bismuth(III) arsenate [I4̄, no. 82] by MACE-MPA-0 (machine-learned potential) → volume 23.4 Å³ per atom [experimental value: BiAsO4 (P21/c): volume = 13.35 Å³/atom (diffraction)]
YBa₂Cu₃O₇ [Pmmm, no. 47] by DFT-PBEsol → volume 12.9 Å³ per atom [experimental value: volume = 13.24 Å³/atom (diffraction)]
sodium chromium pyrophosphate [P2₁, no. 4] by PBE+U → volume 12.3 Å³ per atom
Ni₃Al₄ [C2/m, no. 12], -0.5% uniaxial strain along [010] by DFT (LDA) → volume 13.5 Å³ per atom
Hf₂ZrNb₃N₆ [P3m1, no. 156], +2% biaxial strain in the (0001) plane by DFT (LDA) → volume 11.0 Å³ per atom
cubic scandium mononitride by DFT (LDA) → volume 10.9 Å³ per atom [experimental value: volume = 11.46 Å³/atom (diffraction)]
HgZnS₂ [P3m1, no. 156], +3% biaxial strain in the (11-20) plane by Stillinger-Weber (force field) → volume 22.9 Å³ per atom
GeSiO₄ [C222₁, no. 20], +2% biaxial strain in the (001) plane by DFT-PBEsol → volume 15.1 Å³ per atom
TiCoCuAl [P4mm, no. 99], +0.5% uniaxial strain along [100] by PET-OMAD-S (machine-learned potential) → volume 12.6 Å³ per atom
β′-AuZn, at 10 GPa by DFT-PBEsol → volume 14.4 Å³ per atom [experimental value: AuZn (Pm-3m) at ambient pressure: volume = 15.58 Å³/atom (diffraction)]
ScGaAs₂O₈ [P4̄, no. 81] by DFT-r2SCAN → volume 18.4 Å³ per atom
O1-NiO2 [P-3m1], -1% biaxial strain in the (0001) plane by PBE+D3(BJ) → volume 10.0 Å³ per atom
V₃GeN [Cmcm, no. 63], at 2.5 GPa by PET-MAD-S 1.6 (machine-learned potential) → volume 11.6 Å³ per atom
cubic vanadium monoxide by DFT-r2SCAN (remark: not the ground state; doubtful) → volume 10.4 Å³ per atom [experimental value: volume = 8.57 Å³/atom (diffraction)]
FePdNi₂ [R3m, no. 160], -2% uniaxial strain along [0001] by MACE-MPA-0 (machine-learned potential) → volume 12.4 Å³ per atom
MoSTe [P6₃mc, no. 186] by PBE+D3(BJ) → volume 20.3 Å³ per atom
fcc cobalt monohydride by DFT-PBE → volume 6.3 Å³ per atom
HgGaAl₄Se₈ [F4̄3m, no. 216] by DFT-PBEsol → volume 22.5 Å³ per atom
SnMoS₂Se₂ [P3m1, no. 156], -0.8% biaxial strain in the (0001) plane by PBE+D3(BJ) (remark: doubtful: the k-mesh, or the interpolation on it, may be too coarse) → volume 20.6 Å³ per atom
Ag₂PdO₂ [Immm, no. 71] by PET-OMat-S (machine-learned potential) → volume 14.3 Å³ per atom [experimental value: volume = 13.56 Å³/atom (diffraction)]
zirconium ditelluride [P3̄m1, no. 164], +1% biaxial strain in the (0001) plane by DFT (LDA) → volume 28.9 Å³ per atom
Li₂TaNbO₆ [R3, no. 146], +1.5% uniaxial strain along [1-100] by PET-OMAD-S+D3(BJ) (machine-learned potential) → volume 10.3 Å³ per atom
PbSi4C5 [P3m1] by DFT-r2SCAN → volume 11.7 Å³ per atom
ZrCr₂MoN₄ [P3m1, no. 156], P3m1 order with 6% unlike pairs by DFT (LDA) → volume 9.2 Å³ per atom
cobalt metaphosphate [C2/c, no. 15] by DFT-PBE → volume 11.8 Å³ per atom
Li₈NiO₅F [P6₃, no. 173] by PBE+U → volume 9.6 Å³ per atom
InGaAsBi [Pmm2] by DFT (LDA) → volume 29.0 Å³ per atom
In₃GaO₆ [R3, no. 146], -0.8% biaxial strain in the (10-10) plane by CHGNet 0.3.0 (machine-learned potential) → volume 12.3 Å³ per atom
TiBiLa2O6 [R3] by DFT-PBEsol → volume 15.7 Å³ per atom
SnTiSe2Te2 [P3m1] by DFT (LDA) (remark: doubtful: it relaxed to a cell whose proportions differ from the given one's by over 8%) → volume 24.2 Å³ per atom
lanthanum niobate [Cmmm, no. 65] by DFT-PBE → volume 15.0 Å³ per atom [experimental value: LaNbO4 (C2/c): volume = 13.95 Å³/atom (diffraction)]
AgSn [P63/mmc] by DFT-r2SCAN → volume 23.2 Å³ per atom